Calculated properties

## Ga5 In1 Te6, isolated sheet, -1.2% in-plane biaxial strain
r²SCAN results
hole effective mass (harmonic mean over directions): 0.379 mₑ
strain energy per atom: 2.482 meV per atom
average in-plane stress (tensile positive): -0.744 N/m

## Cr2WMoN4 [Cm]
LAK results
remark: doubtful: the cells may differ in a second way, such as a distortion that only some of them made, so their differences needn't come from the stated change
average DOS within approximately ±0.2 eV of the Fermi level: 0.515 states/eV per atom

## Sc2Sb2S3Te3 [Cm]
PET-OMat-S+D3(BJ) (machine-learned potential) results
lowest optical phonon frequency at Γ (imaginary shown as negative): 44.40 cm⁻¹

## trigonal Ba2 Hf1 Te6 Zr1 [#164]
GGA-PBEsol results
average DOS within approximately ±0.2 eV of the Fermi level: 0.380 states/eV per atom

## orthorhombic Ag1 Li1 S1 [#63]
MACE-MPA-0+D3(BJ) (machine-learned potential) results
atomic volume: 17.5 Å3/atom

## orthorhombic Hg1 Pb1 S1 Se1 [#25]
HSE results
calculated smallest direct gap: 1.578 eV

## orthorhombic zirconium dioxide [#62]
GGA-PBEsol results
ρ$_{calc}$: 3.244 g cm⁻³
avg. NN distance r$_{NN}$: 1.993 Å
a: 6.498 Å
length of lattice vector b: 4.007 Å
c-axis length: 9.689 Å
shortest Zr–X distance (X any atom): 1.951 Å
observed: ZrO2 (phase not stated): density 6 g/cm³ (ceramic)

## hexagonal tungsten phosphide [#187]
GGA-PBEsol results
formation energy from the elements: -0.48 eV atom⁻¹

## monoclinic Nb2 O8 Pb3 [#5]
HSE results
calculated band gap E$_g$: 4.16 eV
observed: Nb2 O8 Pb3 (phase not stated): band gap 2.72 eV

## monoclinic C3 Ge5 Si8 [#6], under an applied pressure of 4 GPa
GFN1-xTB (tight binding) results
average DOS within approximately ±0.4 eV of the Fermi level: 0.256 states/eV per atom

## monoclinic Ge2 Ni3 Pd1 Si2 [#6], biaxial ε$_∥$ = +2%, (001) plane
GGA-PBE results
atomic volume: 13.9 Å3/atom

## rhombohedral scandia [#167], [0001] axis strained uniaxially by +1%
HSE results
calculated band gap E$_g$: 6.08 eV
observed: unstrained Sc2O3 (Ia-3): optical gap 5.65 eV (polycrystal, Tauc analysis of the UV absorption edge)

## kesterite Ag$_2$ZnSiSe$_4$, uniaxially strained by +2% along [100], zero transverse strain
GGA-PBE results
strain energy per atom: 2.012 meV per atom
uniaxial tensile stress (negative in compression): 1.349 GPa

## monoclinic rubidium hydroxide [#11], biaxially strained by +1.5% in the (010) plane, cell otherwise fixed
r²SCAN results
electron effective mass: 0.44 mₑ

## trigonal Cd2 S1 Se1 [#156], uniaxially strained by +3% along [0001], zero transverse strain
PBE+D3(BJ) results
strain energy per atom: 6.255 meV per atom
uniaxial tensile stress (negative in compression): 2.530 GPa

## ZrH4 [Cmcm]
GGA-PBEsol results
ρ$_{calc}$: 3.284 g cm⁻³
avg. NN distance r$_{NN}$: 1.936 Å
a: 3.205 Å
c-axis length: 5.738 Å
average nearest-neighbor distance at the 3-coordinate Zr site: 1.940 Å